Calculated properties

compound, space group, system, experiment, method, remark, result
anti-ThCr2Si2-type La₂BiO₂, -, -, -, GGA-PBEsol, -, heat of formation -2.8 eV atom⁻¹
trigonal Hf₂S₂TeSe, P3m1, "(2,2) superlattice", -, PBE+D3(BJ), -, heat of formation -1.4 eV atom⁻¹
millerite (NiS), R3m, -, "formation enthalpy -82 kJ/mol (millerite, 298.15 K)", r²SCAN, -, heat of formation -0.5 eV atom⁻¹
Bi2Te2Se, -, "sheet, two layers, parallel, Te over Se", -, HSE, -, calculated E_g 0.8 eV
monoclinic HfZrTi₂N₂, Pm, "(1,1) superlattice", -, GGA-PBE, -, N(E) within ~0.4 eV of E_F 0.520 states/eV per atom
orthorhombic SiS₂, Ibam, -, "a = 5.564 Å (structure determination, on the paper's own axes), density 2.04 g/cm³ (orthorhombic)", r2SCAN+D3(BJ), -, unit-cell edge length a 5.489 angstrom; cell length b 9.575 angstrom; lattice constant c 5.512 angstrom; density 2.114 g cm⁻³; mean nearest-neighbour (NN) spacing 2.128 angstrom; mean bond length at the S site for 2-fold coordination 2.128 angstrom
hexagonal BaAuBi, P6₃/mmc, -, -, GGA-PBE, -, heat of formation -0.8 eV atom⁻¹
tetragonal La₂MnCoGe₂, P4̄m2, -, -, GGA-PBE, doubtful, maximum site-projected spin moment 2.051 μB
trigonal WSeS, P3̄m1, "(4,4) superlattice", -, PBE+D3(BJ), doubtful, mean electronic dielectric constant ε_∞ 12.51; static refractive index n(0) averaged over directions 3.536
trigonal CoCuAl, P3m1, -, -, LDA, -, N(E) within ~0.4 eV of E_F 0.836 states/eV per atom; degree of spin polarisation around E_F -48.47 %; maximum site-projected spin moment 1.196 μB
monoclinic Zr₂GeSiO₈, Pm, -, -, r²SCAN, -, hole effective mass (harmonic mean over directions) 1.835 m₀
TaSTe, -, "2D form, bilayer, 0° twist, S atop S", -, GGA-PBEsol, -, calculated E_g 0.0 eV
monoclinic AgCuNiSn, Pm, "(2,2) superlattice", -, LDA, doubtful: it includes the strain energy of another functional's geometry, heat of formation 0.0 eV atom⁻¹
tetragonal PbBrCl, P4̄2₁m, "(2,2) superlattice", -, GGA-PBE, -, density 4.812 g cm⁻³; mean nearest-neighbour (NN) spacing 2.966 angstrom; unit-cell edge length a 6.994 angstrom; lattice constant c 9.101 angstrom; mean bond length at the Br site for 3-fold coordination 3.044 angstrom; mean bond length at the Cl site for 3-fold coordination 2.951 angstrom
tetragonal LaNi₂Ge₂, I4/mmm, -, "a = 4.186, c = 9.904 Å (ThCr2Si2-type body-centred tetragonal, 300 K, powder XRD)", GGA-PBE, -, unit-cell edge length a 4.216 angstrom; lattice constant c 9.925 angstrom; density 7.561 g cm⁻³; mean nearest-neighbour (NN) spacing 2.570 angstrom; mean bond length at the Ni site for 4-fold coordination 2.398 angstrom
trigonal CdNiO₂, P3m1, -, -, LDA, -, heat of formation -0.8 eV atom⁻¹
PtSe₂, -, 2D form, -, LDA, -, EA 4.6 eV
orthorhombic Cu₂PdSn, Pmn2₁, -, -, LDA, doubtful: it includes the strain energy of another functional's geometry, heat of formation -0.2 eV atom⁻¹
hexagonal HCaOCl, P6₃mc, -, -, r²SCAN, -, electron effective mass m* 0.42 m₀
orthorhombic CsSnIClBr, Pmmm, "(1,1) superlattice", -, PET-OMat-S (machine-learned potential), -, θ_D from elastic constants 143.2 K
monoclinic Mn₂AsP, P2₁/c, "(2,2) superlattice", -, PET-OMat-S (machine-learned potential), -, heat of formation -0.5 eV atom⁻¹
orthorhombic Ru₂SiP, Pmc2₁, -, -, GGA-PBE, doubtful: it includes the strain energy of another functional's geometry, heat of formation -0.6 eV atom⁻¹
orthorhombic HfTiSi₂, Cmmm, -, -, optB86b-vdW, -, calculated E_g 0.0 eV
orthorhombic VWGe₂Si₂, Cmmm, -, -, SCAN, doubtful: it includes the strain energy of another functional's geometry, heat of formation -0.2 eV atom⁻¹